Calculated properties

BiSiTe3 (space group P-31m, trigonal); r2SCAN+rVV10; heat of formation -0.2 eV/atom
Ba2CaO6W (space group Fm-3m, cubic); r2SCAN; net spin moment 0.0 μB per atom
I4Ni (space group C2/m, monoclinic); r2SCAN+rVV10; mass density 5.63 g cm⁻³; cohesion energy 2.27 eV/atom
C4CuRbSr (space group Pmm2, orthorhombic); HSE06; calculated band gap Eg 1.6 eV
CaKO7 (space group C2, monoclinic); r2SCAN; net spin moment 0.0 μB per atom
MnAlI5 (space group C2/c); r2SCAN+U+rVV10; net spin moment 0.0 μB per atom
Br6CrFe2 (space group P21/c, monoclinic); r2SCAN+U+rVV10; heat of formation -0.9 eV/atom
Na5LiO3 (space group P-1); PBE; mass density 2.24 g cm⁻³; energy above the convex hull of competing phases 38 meV per atom; cohesion energy 3.09 eV/atom
Co2O5Sr2 (space group Pmmm, orthorhombic); r2SCAN+U; mass density 5.41 g cm⁻³; energy above the convex hull of competing phases 57 meV per atom
B3O6P (space group C2, monoclinic); PBE; V/N 35 Å³ per atom
LiSi2N3 (space group Pna21); HSE06; heat of formation -1.2 eV/atom
AgPSr (space group P63/mmc, hexagonal); HSE06; V/N 23 Å³ per atom [measured: volume 23.09 Å³/atom (diffraction)]
CrF4Sr (space group I4/mcm, tetragonal); r2SCAN+rVV10; mass density 4.13 g cm⁻³; energy above the convex hull of competing phases 25 meV per atom; cohesion energy 5.06 eV/atom [measured: CrF4Sr (I-4c2): density 4.11 g/cm³ (direct density measurement)]
BOs (space group I4/mmm, tetragonal); r2SCAN; net spin moment 0.0 μB per atom
AlAsBa2MnO3 (space group P4/nmm, tetragonal); r2SCAN; calculated band gap Eg 0.7 eV
Cu2LiP2Zr (space group P-3m1, trigonal), without spin polarization; r2SCAN; rigidity modulus 41 GPa; Young's modulus of elasticity 104 GPa
Cu2O6TcZn (space group P1, triclinic); r2SCAN+rVV10; maximum local moment m_max 0.59 μB; saturation magnetic polarisation Js 0.11 T; magnitude of the spin polarization at the Fermi level 100 %
Ca2LaNaS4 (space group Cmmm, orthorhombic); r2SCAN+rVV10; V/N 24 Å³ per atom
O6Pa2Sr (space group P4/mmm, tetragonal); r2SCAN; V/N 18 Å³ per atom
Bi2Cl3O4Tl3 (space group P4/mmm, tetragonal); r2SCAN+rVV10; mass density 8.24 g cm⁻³; energy above the convex hull of competing phases -10 meV per atom; cohesion energy 3.54 eV/atom
F4FeSr (space group I4/mcm, tetragonal); r2SCAN+U; mass density 4.12 g cm⁻³; energy above the convex hull of competing phases 58 meV per atom
cubic perovskite Cl3MnTl; r2SCAN+U+rVV10 fit to orders; magnon band width W_mag (fit to spin configurations) 18 meV; Curie-Weiss temperature from energy mapping -215 K; magnon speed from a fit to the energies of magnetic configurations 7.8 km/s [measured: Curie-Weiss temperature -231 K (powder, fit above 160 K)]
LiRhSe2 (space group P-3m1, trigonal); PBEsol; heat of formation -0.8 eV/atom
Na2[B(OH)4]Cl (space group P4/nmm); r2SCAN+rVV10; net spin moment 0.0 μB per atom